Calculated properties

Formula; Space group; System; Method; Remark; Result; experiment
LaTiAl2O6; Imm2; lattice parameters set to LaYAl2O6 values; PBEsol; -; magnetic moment 0.10 μB/atom; -
ferroelectric orthorhombic ZrO2; -; -; HSE06@PBE; -; theoretical direct band gap 6.062 eV; ZrO2 (monoclinic, P21/c): smallest direct gap 5.3 eV (electron energy loss spectroscopy)
MgZnO2; Pm; -; PBE; -; atomic volume 12.4 Å^3/atom; -
Al2SbAs; P3m1; -; PBE; -; "ρ 3.893 g cm⁻³; mean distance to the closest neighbouring atom 2.544 angstrom; unit-cell edge length a 4.215 angstrom; c-axis lattice parameter 6.948 angstrom; ⟨d_NN⟩ (Al site, 4-fold coordination) 2.591 angstrom"; -
Ag2GaAlO4; P-3m1; -; PBEsol; -; "elastic constant C33 466.7 GPa; elastic constant C44 17.32 GPa; Hill-averaged Poisson ratio 0.346"; -
orthorhombic-I HfO2; Pbca; -0.8% (100) biaxial strain; SevenNet-0 (machine-learned potential); -; atomic volume 11.5 Å^3/atom; unstrained HfO2 (Pbca): volume 11.04 Å³/atom (diffraction)
IrSbS; Pca21; -; PBEsol; -; enthalpy of formation -0.54 eV atom⁻¹; -
TiVI6; P-31m; +1% axial strain in the [0001] direction; PBE; -; magnetic moment 0.33 μB/atom; -
alpha-GaPO4; P3121; +2.4% biaxial strain in the (0001) plane; LDA; -; "strain-induced change in total energy 2.261 meV atom⁻¹; average in-plane stress (tensile positive) 1.574 GPa"; -
WReS4; Pm; -; r2SCAN+rVV10; doubtful: it includes the strain energy of another functional's geometry; enthalpy of formation -0.73 eV atom⁻¹; -
2H-WTe2; P63/mmc; -0.75% uniaxial strain along [1-100]; HSE06@PBE; -; theoretical VBM–CBM gap 1.17 eV; WTe2 (1T'): band gap 0.06 eV (monolayer, film, epitaxial, approximate, spin-orbit gap, STS and ARPES)
C2Ge5Si5; P3m1; -; PET-OMat-S (machine-learned potential); -; enthalpy of formation 0.39 eV atom⁻¹; -
CuZnO2; P3m1; -; MACE-MPA-0 (machine-learned potential); -; elastic constant C44 20.51 GPa; -
TiTaAl2; Pmmm; -; PBEsol; without LO-TO splitting; highest phonon wavenumber at q = 0 (without LO–TO splitting) 322 1/cm; -
Ge2Sb2Te5; Cm; +3.6% (100) biaxial strain; PBEsol; doubtful; strain-induced change in total energy 20.74 meV atom⁻¹; -
Ag2GaAlTe4; I-4; -; PBE; -; atomic volume 31.4 Å^3/atom; -
Ba2SrTi3O9; P-3m1; -2% axial strain in the [11-20] direction; vdW-DF2; -; conduction-band effective mass 0.61 mₑ; -
MnZn3; Pm-3m; -; SCAN; not the ground state; magnetic moment 0.78 μB/atom; -
Hg4CdTe5; Imm2; -; vdW-DF-cx; -; atomic volume 34.2 Å^3/atom; -
ZrGeO4; P2/c; -; PBE; -; "isotropic shear modulus μ (Hill approximation) 45.43 GPa; modulus of elasticity (Hill average) 124.8 GPa; Hill-averaged Poisson ratio 0.373; polycrystalline P-wave velocity 6.719 km s⁻¹; S-wave velocity of the polycrystalline material 3.023 km s⁻¹"; -
Th2N2Te; I4/mmm; -; LDA; -; ε_s 29.9; -
SrInGe; Pnma; +1% axial strain in the [100] direction; PBEsol; -; atomic volume 26.3 Å^3/atom; -
NaNb4O5F; P4/mmm; -1% biaxial strain in the (001) plane; PBEsol; -; atomic volume 12.6 Å^3/atom; -
Li4AuCuSb2; R3m; -; PET-OMat-S (machine-learned potential); -; elastic constant C44 18.39 GPa; -
FeZn13; C2/m; -0.8% (001) biaxial strain; PET-OMAD-S (machine-learned potential); -; atomic volume 13.6 Å^3/atom; unstrained FeZn13 (C2/m): volume 14.66 Å³/atom (293 K, diffraction)
pyrite-type CdS2; Pa-3; -; MS2; -; theoretical direct band gap 2.014 eV; -
PdIn; Pm-3m; +1% (001) biaxial strain; PBE; without LO-TO splitting; highest phonon wavenumber at q = 0 (without LO–TO splitting) 131 1/cm; -
Y2Cl3; C2/m; +1.2% (001) biaxial strain; HSE06@PBE; -; theoretical VBM–CBM gap 1.23 eV; Y2Cl3 (C2/m): optical gap 1.14 eV (at room temperature, from optical reflectance, on a pressed powder)
Sn3Si; P3m1; -2% (0001) biaxial strain; GFN1-xTB (tight binding); -; "strain-induced change in total energy 5.215 meV atom⁻¹; average in-plane stress (tensile positive) -1.559 GPa"; -
SnSiO4; Pmma; -; r2SCAN; -; "ρ 2.640 g cm⁻³; mean distance to the closest neighbouring atom 1.705 angstrom; unit-cell edge length a 5.534 angstrom; lattice constant b 5.711 angstrom; c-axis lattice parameter 8.389 angstrom; ⟨d_NN⟩ (Sn site, 4-fold coordination) 1.899 angstrom"; -
In3GaTe4; I422; +1.5% (110) biaxial strain; LDA; -; "strain-induced change in total energy 2.836 meV atom⁻¹; average in-plane stress (tensile positive) 0.978 GPa"; -
InBi; P4/nmm; -; LDA; -; DOS within ~0.4 eV of E_F 0.354 states/eV per atom; -